Computed values

AM05 predicts that YPdP in P6<sub>3</sub>/mmc, No. 194 has a ΔE<sub>f</sub> of -1.31 eV/atom.
optB88-vdW gives K<sub>2</sub>NaLiZn<sub>2</sub>Se<sub>4</sub> in C222, No. 21 a ΔE<sub>f</sub> of -1.05 eV/atom.
LDA gives WTaMoRu in P4mm, No. 99 (remark: doubtful: it includes the strain energy of another functional's geometry) a ΔE<sub>f</sub> of -0.09 eV/atom.
PET-MAD-S 1.6 (machine-learned potential) gives Fr<sub>3</sub>Cs<sub>3</sub>H<sub>2</sub>Cl<sub>4</sub> in C2/m, No. 12 a ΔE<sub>f</sub> of -1.53 eV/atom.
OFR2 gives Sc<sub>2</sub>N in P6<sub>3</sub>mc, No. 186 a ΔE<sub>f</sub> of -1.43 eV/atom.
LDA gives SnSi<sub>5</sub> in I-4m2, No. 119 (remark: doubtful: it includes the strain energy of another functional's geometry) a ΔE<sub>f</sub> of 0.09 eV/atom.
optB86b-vdW gives Pt<sub>3</sub>Mg in Pm-3m, No. 221 a ΔE<sub>f</sub> of -0.59 eV/atom. Measurements on it find a formation enthalpy of -178 kJ/mol (powder, 298 K, solution calorimetry in tin).
HSE06 predicts that Re<sub>2</sub>GaC in R3m, No. 160 has a ΔE<sub>f</sub> of 0.33 eV/atom.
mBEEF gives HfMoInN in P-3m1 a ΔE<sub>f</sub> of -0.54 eV/atom.
r2SCAN predicts that In3AlN2Sb2 in Pmm2 has a ΔE<sub>f</sub> of 0.01 eV/atom.
r2SCAN+D3(BJ) predicts that CaCdF<sub>2</sub>Cl<sub>2</sub> in P2/m, No. 10 has a ΔE<sub>f</sub> of -2.73 eV/atom.
r2SCAN+D3(BJ)-ATM predicts that In<sub>6</sub>P<sub>3</sub>SbAs<sub>2</sub> in Cm, No. 8 has a ΔE<sub>f</sub> of -0.31 eV/atom.
rVV10 gives WTiMo2Te8 in Pmm2 a ΔE<sub>f</sub> of -0.19 eV/atom.
optB86b-vdW gives KMgAuSe2 in P2/c a ΔE<sub>f</sub> of -0.95 eV/atom.
PET-MAD-S 1.6 (machine-learned potential) predicts that Cs<sub>2</sub>AcLaS<sub>4</sub> in P2/m, No. 10 has a ΔE<sub>f</sub> of -2.22 eV/atom.
PBEsol gives Sb<sub>3</sub>Ga<sub>2</sub>As<sub>5</sub> in R3m, No. 160 a ΔE<sub>f</sub> of 0.08 eV/atom.